Simulation summary

formula	symmetry	method	volume per atom [Å^3/atom]	experiment
bct elemental tin	I4/mmm	PET-OMAD-S (machine-learned potential)	26.1	volume = 29.51 Å³/atom (diffraction)